DFT results

Task: estimate the r²SCAN result for Ba3Fe2Sc2GePO5 in I4mm.
Answer: mean atomic volume 17.4 Å³/atom

Q: What does r2SCAN+rVV10 give for CuSe in F-43m?
A: The mean atomic volume is 19.9 Å³/atom.
When CuSe (P63/mmc) is measured, the volume is 19.31 Å³/atom (diffraction).

Q: What does r²SCAN give for BaS2 in I4/mmm?
A: The mean atomic volume is 28.9 Å³/atom.
In the lab, BaS2 (C2/c) shows a volume of 29.04 Å³/atom (diffraction).

Q: What does r2SCAN+U+rVV10 give for CoSnF7 in P-1?
A: The mean atomic volume is 12.4 Å³/atom.

Q: What does r²SCAN give for Sr2Gd2Lu2NiTe5 in Cm?
A: The mean atomic volume is 31.3 Å³/atom.

Task: estimate the r2SCAN+U result for Co2Au2O5 in Cm.
Answer: mean atomic volume 11.1 Å³/atom

Task: estimate the r²SCAN result for Hf2SiN4 in Fd-3m.
Answer: mean atomic volume 11.5 Å³/atom

Task: estimate the r²SCAN result for Sn in Im-3m.
Answer: mean atomic volume 44.4 Å³/atom
As measured, Sn (I41/amd) has a volume of 27.05 Å³/atom (diffraction).

Q: What does r²SCAN give for MnFe5Ge2 in I4/mmm?
A: The mean atomic volume is 12.2 Å³/atom.

Task: estimate the r²SCAN result for Mn5PdPt4 in P4/m.
Answer: mean atomic volume 14.7 Å³/atom

Task: estimate the r²SCAN result for LiMnN in P4/nmm.
Answer: mean atomic volume 10.2 Å³/atom

Q: What does r2SCAN+rVV10 give for MgMn2Rh2P4 in P21/c?
A: The mean atomic volume is 13.6 Å³/atom.

Q: What does r²SCAN give for Ti2Mn3Al in C2/m?
A: The mean atomic volume is 14.6 Å³/atom.

Task: estimate the r2SCAN+rVV10 result for Pd3SnO5 in C2/c.
Answer: mean atomic volume 12.4 Å³/atom

Task: estimate the r2SCAN+U result for K5Co7O12 in P1.
Answer: mean atomic volume 14.6 Å³/atom

Task: estimate the r2SCAN+rVV10 result for Sr2PbTe3 in Immm.
Answer: mean atomic volume 36.2 Å³/atom

Q: What does r2SCAN+U give for Ni7Fe22O40 in P-1?
A: The mean atomic volume is 10.6 Å³/atom.

Q: What does r²SCAN give for Mg4Si in P4/mmm?
A: The mean atomic volume is 20.6 Å³/atom.

Task: estimate the r2SCAN+U result for CrVO3 in Ibca.
Answer: mean atomic volume 10.2 Å³/atom

Task: estimate the r²SCAN result for Be2GeON2 in P63mc.
Answer: mean atomic volume 8.5 Å³/atom

Q: What does r²SCAN give for Zr9CoPd8CuPb9 in I-4m2?
A: The mean atomic volume is 21.5 Å³/atom.

Task: estimate the r2SCAN+rVV10 result for Ti2SeS2 in C2/m.
Answer: mean atomic volume 18.2 Å³/atom

Q: What does HSE06 give for BaNi6Cr6GeO18 in R-3?
A: The mean atomic volume is 10.2 Å³/atom.

Q: What does r2SCAN+rVV10 give for Al2MoTe4 in C2/m?
A: The mean atomic volume is 31.8 Å³/atom.